Computed values

DFT (PBEsol) predicts that K4ZnAsP in R3m has a volume of 34 Å³/atom. DFT (PBEsol) predicts that WMo4 in Fmmm, #69 has a volume of 15 Å³/atom. DFT (PBEsol) predicts that TiNbN2 in P4/mmm has a volume of 10 Å³/atom. DFT (PBEsol) predicts that Mg4Cd4S4TeSe3 in Imm2 has a volume of 26 Å³/atom. DFT (PBEsol) predicts that BeSiAs2 in R3m has a volume of 19 Å³/atom. DFT (PBEsol) gives AgLi in R-3m, #166 a volume of 15 Å³/atom. As measured, AgLi (Pm-3m) has a volume of 15.90 Å³/atom (diffraction). MACE-MPA-0 (machine-learned potential) predicts that Mg2AuCd in Fm-3m has a volume of 19 Å³/atom. SevenNet-0 (machine-learned potential) gives β-InGaO3 a volume of 13 Å³/atom. In the lab, InGaO3 (P63/mmc) shows a volume of 11.42 Å³/atom (diffraction). rev-vdW-DF2 gives ScInGe2Sb2Te8 in R3m, #160 a volume of 30 Å³/atom. DFT (PBEsol) predicts that corundum-type dititanium trioxide in R-3c, #167 has a volume of 10 Å³/atom. When it is measured, the volume is 10.53 Å³/atom (diffraction). PET-OMAD-S (machine-learned potential) gives zinc-blende beryllium monosulfide a volume of 14 Å³/atom. DFT (PBEsol) gives zirconium titanate (ZrTiO4) in C2/m, #12 a volume of 13 Å³/atom. MACE-MPA-0 (machine-learned potential) predicts that barium aluminum tantalate (Ba2AlTaO6) in P4/mmm, #123 has a volume of 13 Å³/atom. DFT (PBEsol) predicts that HfTiN in Pmn21, #31 has a volume of 14 Å³/atom. PBE+D3 predicts that BaCd in Pm-3m, #221 has a volume of 38 Å³/atom. PET-OMAD-S (machine-learned potential) predicts that TaMoC2 in Imm2, #44 has a volume of 11 Å³/atom. DFT (PBE) predicts that LaSH in P4/nmm, #129 has a volume of 18 Å³/atom. PET-OMat-S+D3(BJ) (machine-learned potential) predicts that cubic gallium mononitride has a volume of 12 Å³/atom. In the lab, GaN (P63mc) shows a volume of 11.52 Å³/atom (diffraction). PET-MAD-S 1.6 (machine-learned potential) gives LaB5C in P4mm a volume of 10 Å³/atom. DFT (PBEsol) gives tetragonal strontium hafnium oxide in I4/mcm, #140 a volume of 13 Å³/atom. PET-MAD-S 1.6 (machine-learned potential) gives zinc-blende gallium monoarsenide a volume of 23 Å³/atom. Measurements on it find a volume of 22.59 Å³/atom (diffraction). PET-OMat-S (machine-learned potential) predicts that GeSi5C2 in R3m, #160 has a volume of 15 Å³/atom. DFT (PBE) predicts that cubic cadmium(II) telluride in F-43m, #216 has a volume of 36 Å³/atom. Experimentally, it has a volume of 34.01 Å³/atom (diffraction). DFT (PBEsol) predicts that Ta2Nb4N3 in C2/m, #12 has a volume of 13 Å³/atom.